Experiment gives Ge0.25Si0.75 (diamond-type random alloy, Fd-3m) a highest zone-centre phonon of 502 cm⁻¹ (film, 300 K, Raman scattering). Within Tersoff (force field), ordered Ge0.25Si0.75 (R3m, no. 160) (under an applied pressure of 2 GPa) (remark: without LO-TO splitting) is found to have a top zone-centre optical mode of 533 cm-1. PbCdSe2 (P3m1, no. 156) was studied in MACE-MPA-0 (machine-learned potential) (remark: without LO-TO splitting), where its top zone-centre optical mode equals 154 cm-1. Within PET-OMat-S+D3(BJ) (machine-learned potential), a 2D sheet of GaTe (remark: without LO-TO splitting) is found to have a top zone-centre optical mode of 280 cm-1. Ga5Al3Se8 (P3m1) (-2% biaxial strain in the (0001) plane) was studied in PBE+D3(BJ) (remark: without LO-TO splitting), where its top zone-centre optical mode equals 424 cm-1. YScIn2N4 (Pmmm, no. 47) (+1% [001] uniaxial strain) was studied in PBEsol (remark: without LO-TO splitting), where its top zone-centre optical mode equals 556 cm-1. Within PBE, Al3SbAs2 (P3m1, no. 156) (under +2.25% shear between [11-20] and [1-100]) (remark: without LO-TO splitting) is found to have a top zone-centre optical mode of 358 cm-1. cubic perovskite CsPbBr3 was studied in PET-OMat-S (machine-learned potential) (remark: without LO-TO splitting), where its top zone-centre optical mode equals 77 cm-1. SnGe2SiO8 (C2, no. 5) was studied in MACE-MPA-0 (machine-learned potential) (remark: without LO-TO splitting), where its top zone-centre optical mode equals 988 cm-1. When unstrained Ge (4-layer polytype, P63/mmc) is measured, the highest zone-centre phonon is 299 cm⁻¹ (powder, Raman). hexagonal-diamond Ge (P63/mmc) (+3.6% biaxial strain in the (10-10) plane) was studied in GFN1-xTB (tight binding) (remark: without LO-TO splitting), where its top zone-centre optical mode equals 221 cm-1. A 2D sheet of CrI3 was studied in LDA (remark: without LO-TO splitting), where its top zone-centre optical mode equals 268 cm-1. B20 RuSi was studied in LDA (remark: without LO-TO splitting), where its top zone-centre optical mode equals 453 cm-1. ordered Cd0.5Zn0.5Te (P3m1, no. 156) ([11-20] axis strained by +1.5%, remaining dimensions unchanged) was studied in PBEsol (remark: without LO-TO splitting), where its top zone-centre optical mode equals 173 cm-1. Within PBE+D3, Al3InAs4 (P-43m) (remark: without LO-TO splitting) is found to have a top zone-centre optical mode of 358 cm-1. Within LDA, hcp Ag (P6_3/mmc, no. 194) (-0.5% [0001] uniaxial strain) (remark: without LO-TO splitting) is found to have a top zone-centre optical mode of 190 cm-1. L11 NiCu (under an applied pressure of 1.5 GPa) was studied in PBEsol (remark: without LO-TO splitting), where its top zone-centre optical mode equals 303 cm-1. Experimentally, unstrained AgCl (Fm-3m) has a highest zone-centre phonon of 119 cm⁻¹ (25 K, far-infrared reflection). Within PBE, B1 AgCl (+0.8% [001] uniaxial strain) (remark: without LO-TO splitting) is found to have a top zone-centre optical mode of 97 cm-1. Within PET-OMat-S+D3(BJ) (machine-learned potential), Ga2AlBAs4 (Pm, no. 6) (remark: without LO-TO splitting) is found to have a top zone-centre optical mode of 587 cm-1. ordered Si0.125Ge0.875 (P-43m, no. 215) was studied in GFN1-xTB (tight binding) (remark: without LO-TO splitting), where its top zone-centre optical mode equals 305 cm-1. spinel CdAl2O4 (Fd-3m) (-0.8% uniaxial strain along [001]) was studied in PBEsol (remark: without LO-TO splitting), where its top zone-centre optical mode equals 765 cm-1. Within PBEsol, monoclinic Ag2CO3 (remark: without LO-TO splitting) is found to have a top zone-centre optical mode of 1496 cm-1. Within Stillinger-Weber (force field), Hg4Zn4S7Se (P3m1, no. 156) (-1.5% [0001] uniaxial strain) (remark: without LO-TO splitting) is found to have a top zone-centre optical mode of 456 cm-1. Within r²SCAN+D3(BJ)-ATM, MgZnO2 (R3m) (-1.2% biaxial strain in the (0001) plane) (remark: without LO-TO splitting) is found to have a top zone-centre optical mode of 571 cm-1. Measurements on MgSiN2 (wurtzite-derived orthorhombic, Pna21) find a highest zone-centre phonon of 1026 cm⁻¹ (powder, Raman). Within RPBE, MgSiN2 (P3m1, no. 156) (remark: without LO-TO splitting) is found to have a top zone-centre optical mode of 1015 cm-1. ordered Mg0.75Zn0.25 (Pm-3m, no. 221) was studied in PBEsol (remark: without LO-TO splitting), where its top zone-centre optical mode equals 282 cm-1.